DFT results

At the HSE06@PBE level, B5 Ga1 N4 P2 in Cm shows a calculated smallest direct gap of 2.427 eV. At the r2SCAN level, a two-dimensional crystal of Bi1 I6 Sb1 shows an electron affinity of 3.92 eV. According to PBE, Ag1 Al1 Cr4 S8 in F4̄3m has a density of 3.848 g/cm³, a mean distance to the nearest neighbour of 2.348 Å, a lattice constant a of 10.11 Å and a mean distance from the Ag site to its 4 nearest neighbours of 2.447 Å. According to PBEsol, TaCr5N6 in P-6m2 (+1.5% biaxial strain in the (0001) plane) has a density of states within about 0.4 eV of the Fermi level of 0.698 states/eV per atom. At the WC level, tungstia (WO₃) in Pm3̄m shows a formation energy of -2.19 eV per atom. As measured, WO3 (Pm-3m) has a formation enthalpy of -843 kJ/mol (ReO3 type). At the PBEsol level, Ag1 Ni5 Sn2 in Amm2 (at a pressure of 5 GPa) shows a lattice constant a of 4.265 Å, a lattice constant b of 5.394 Å, a lattice constant c of 9.018 Å, a density of 10.23 g/cm³, a mean distance to the nearest neighbour of 2.548 Å and a mean distance from the Ag site to its 12 nearest neighbours of 2.650 Å. According to PBEsol, alumotantite (aluminum orthotantalate) (+0.8% (010) biaxial strain) has a lattice constant a of 4.508 Å, a lattice constant b of 11.22 Å, a lattice constant c of 4.801 Å, a density of 7.438 g/cm³, a mean distance to the nearest neighbour of 1.898 Å and a shortest distance from Al to its first shell of neighbours of 1.891 Å. Experiment gives AlTaO4 (Pbcn) a = 4.473, b = 11.308, c = 4.775 Å (diffraction, on the paper's own axes). Experiment gives unstrained AlTaO4 (alumotantite, Pbcn) a density of 7.47 g/cm³. At the PET-OMAD-S (machine-learned potential) level, ordered W₀.₅Mo₀.₅N in P3m1 (+0.5% axial strain in the [112̄0] direction) shows a volume of 11.5 Å³ per atom. At the EAM (force field) level, Co1 Cu1 Ni6 in P4/mmm (remark: without LO-TO splitting) shows a highest zone-center phonon of 315 cm⁻¹. At the PBE level, ordered Mg₀.₂₅Cd₀.₇₅O in P4̄3m shows a density of 5.631 g/cm³, a mean distance to the nearest neighbour of 2.088 Å, a lattice constant a of 5.006 Å and a mean distance from the Cd site to its 4 nearest neighbours of 2.228 Å. At the Vashishta (force field) level, α-quartz silicon(IV) oxide (+0.5% (0001) biaxial strain) shows an energy relative to the unstrained cell of 0.150 meV/atom and a mean in-plane stress, positive in tension of 0.383 GPa. At the PBEsol level, ordered Sn₀.₂Si₀.₈C in P3m1 (+4.5% axial strain in the [112̄0] direction) shows an electron effective mass of 0.44 electron masses.